formula, space group, system, observed, method, result
B33 NiTi, Cmcm, -1% biaxial strain in the (001) plane, unstrained NiTi (P21/m): volume = 13.69 Å³/atom (diffraction), DFT-HSE06, volume 13.3 Å³ per atom
Sr3OS2, "P-3m1, no. 164", -, -, DFT-PBEsol, elastic Debye temperature 337.4 K